First-principles data

Mg2Zn3CdS2Se4 (P1) (-1.5% equibiaxial strain in (100)) was studied in r2SCAN, where its computed min. direct gap equals 2.398 eV.

Within SCAN, Cd2GeTe4 (I-4) (remark: doubtful: it includes the strain energy of another functional's geometry) is found to have a heat of formation of -0.28 eV per atom.

Ca2TiPbO6 (calcium titanium lead oxide) (Fm-3m) was studied in rSCAN, where its heat of formation equals -2.55 eV per atom.

Within PET-OMat-S (machine-learned potential), MgPt2Ga (P4/mmm) is found to have a compression modulus of 148 GPa.

Within SOGGA, BaRh3Ge2 (barium rhodium germanide) (P6/mmm) is found to have a volume per atom of 17.6 Å^3/atom.

KLa2NbO6 (potassium lanthanum niobium oxide) (C2/m) (+3% equibiaxial strain in (010)) was studied in evGW0@r2SCAN, where its computed min. direct gap equals 5.865 eV.

Fr6Se2IBr (P-6m2) (+1% equibiaxial strain in (0001)) was studied in PBEsol, where its volume per atom equals 56.9 Å^3/atom.

Measurements on unstrained Ga2S3 (Cc) find a volume of 21.34 Å³/atom (294 K, diffraction). Within SCAN+rVV10, Ga2S3 (gallium(III) sulfide) (Imm2) (+1% equibiaxial strain in (001)) is found to have a volume per atom of 21.5 Å^3/atom.

Within HISS, the Ag-Pd-Cu-Sn compound Ag3PdCu2Sn2 (Amm2) is found to have a computed band gap of 0.00 eV.

Within mBJ, Ga6N5As (P31m) is found to have a conduction-band effective mass of 0.21 m_e.

As measured, unstrained Ag3Sn (Pmmn) has a volume of 18.49 Å³/atom (diffraction). epsilon-Ag3Sn (Pmmn) (-1.5% uniaxial strain along [010]) was studied in r2SCAN+SOC, where its volume per atom equals 18.7 Å^3/atom.

Within PBEsol, BiGaS3 (P21/m) (remark: without LO-TO splitting) is found to have a highest-frequency Γ mode without LO–TO splitting of 403 cm⁻¹.

When unstrained TiGe2 (Fddd) is measured, the volume is 15.97 Å³/atom (diffraction). Within r2SCAN+D3(BJ)-ATM, TiSi2-type titanium digermanide (+1% equibiaxial strain in (100)) is found to have a volume per atom of 15.9 Å^3/atom.

Ga2SeS (P1) was studied in r2SCAN+D3(BJ), where its heat of formation equals -0.75 eV per atom.

As measured, GaS (P63/mmc) has a volume of 21.57 Å³/atom (diffraction). Within r2SCAN+D3(BJ), GaS (gallium(II) sulfide) (Fmm2) is found to have a volume per atom of 21.8 Å^3/atom.

In experiments on AgI (Fm-3m), the bulk modulus is 26 GPa (B1, 298 K, high-pressure phase, extrapolated to zero pressure, Birch-Murnaghan fit with K0' assumed 5.4, high-pressure X-ray diffraction). Within AFQMC, NaCl-type silver iodide is found to have a compression modulus of 41 GPa.